Na3TaBr2F6 [P-1]
functional: r2SCAN+rVV10
formation energy: -2.89 eV/atom

anosovite-type Ta3N5
functional: r2SCAN+rVV10
formation energy: -1.31 eV/atom
measured: formation enthalpy -1.101 eV/atom (powder, high-temperature oxide melt drop solution calorimetry)